Calculations on Rb2W2O7 (rubidium ditungstate) [P2_1/c, no. 14] with r2SCANh, of the electrons alone, at long wavelengths yield a double refraction of 0.215 and an optical index n of 1.892.
Calculations on AgZn2GaSe4 [I-42m] with r²SCAN yield a maximum directional lattice thermal conductivity at 300 K from the Boltzmann transport equation with r2SCAN of 3.20 W/m-K.
With r2SCAN+U, we obtain for the calcium manganese oxide Ca4MnO5 [I4/m, no. 87] a maximum local moment m_max of 4.33 μ_B, a J_s of 0.00 T and an energetic preference for ferromagnetism over the lowest-lying alternative ordering of -10 meV per magnetic atom.
Calculations on HoHBr2 [P6_3/mmc, no. 194] with r2SCAN+rVV10 yield a maximum directional lattice thermal conductivity at 300 K from the Boltzmann transport equation with r2SCAN of 14.03 W/m-K.
Calculations on Zn2Te3O8 [C2/c] with Meep, on r2SCAN with the gap of HSE06 yield a flat-lens zone efficiency at λ = 532 nm of 29.7 %.
When FeS (mackinawite, P4/nmm) is measured, the density is 4.3 g/cm³ (natural mineral, minor Ni, calculated from X-ray cell). When FeS (phase not stated) is measured, the cohesive energy is 4.1 eV per atom (heats of formation). With r²SCAN, we obtain for mackinawite (iron monosulfide) [P4/nmm, no. 129] (treated as non-magnetic) a crystal density of 4.39 g/cm3, a cohesive energy per atom of 4.10 eV atom⁻¹ and a density of states at the Fermi energy of 0.408 per eV per atom.
Calculations on the aluminum germanide Al6Ge5 [R-3c, no. 167] with Boltzmann equation in the hybrid HSE06 yield a proportion of lattice thermal conductivity due to interband phonon tunnelling at 300 K (Boltzmann transport, HSE06) of 4.33 %, a κ_lat anisotropy (most conductive over least conductive direction) at T = 300 K in HSE06 of 1.16, a lowest principal lattice thermal conductivity κ_lat at T = 300 K with the HSE06 hybrid functional of 6.07 W/m-K, a mean relative phonon linewidth at 300 K (HSE06) of 2.0 % and an average κ_L at 300 K (HSE06, BTE) of 6.39 W/m-K.
Calculations on orthorhombic zinc silicon nitride [Pna2_1, no. 33] with a fit to the RPA's screening (on r2SCAN's bands) yield an inverse screening length of 1.45 Å⁻¹.
With Boltzmann equation in r2SCAN, we obtain for the silver beryllium tin sulfide Ag2BeSnS4 [I-4, no. 82] (temperature: 300, grain: 20) an orientation-averaged phonon thermal conductivity at 300 K from r²SCAN Boltzmann transport calculations of 0.96 W/m-K, a κ_lat along the lowest-conductivity axis (T = 300 K, BTE, r²SCAN) of 0.77 W/m-K, a max-to-min anisotropy ratio of the phonon thermal conductivity at 300 K from r²SCAN BTE calculations of 1.38, a r2SCAN Boltzmann-equation mean phonon linewidth relative to frequency at 300 K of 3.27 %, a fractional contribution of intermode tunnelling to κ_ph at T = 300 K from the phonon Boltzmann equation in r2SCAN of 11.35 % and a r2SCAN orientationally averaged lattice thermal conductivity κ_lat for 20 nm grains at 300 K of 0.555 W/m-K.
In the lab, GeTe (Fm-3m) shows a volume of 26.81 Å³/atom (diffraction). Calculations on cubic germanium(II) telluride with r2SCAN+rVV10 yield a mean atomic volume of 26.3 Å3/atom.
Calculations on the Na-Mg-Sn compound Na2MgSn [P6_3/mmc, no. 194] with r²SCAN yield a net magnetic moment μ of 0.00 μB/atom.
Calculations on the sodium thallium thorium telluride NaTl3Th2Te6 [C2/m, no. 12] (wavelength: 380, thickness: 500, diameter: 5, bias: 0, gap: HSE06, bands: semilocal) with AMSET (on r2SCAN's bands) yield a μ_e in the photodiode of 3.5 cm2/V·s and a μ_h (photodiode) of 47.7 cm2/V·s.
As measured, PtTe (R-3m) has a volume of 22.65 Å³/atom (diffraction). Calculations on PtTe [R-3m] with vdW-DF-cx yield a mean atomic volume of 22.6 Å3/atom.
Calculations on PrSi (praseodymium monosilicide) [Pnma, no. 62] with r²SCAN yield a bandwidth of hyperbolic dispersion of 0.00 eV, a C* of 1, a L* of 73, a CIELAB a* of -1, a color coordinate b* of 0.0 and a smallest principal plasma frequency ħω_p of 2.47 eV.
Calculations on ScGaO3 [R-3] with r²SCAN yield an optical dielectric constant calculated with r2SCAN of 4.26.
With r²SCAN, we obtain for the sodium silver oxide Na3AgO2 [Ibam, no. 72] a net magnetic moment μ of 0.00 μB/atom.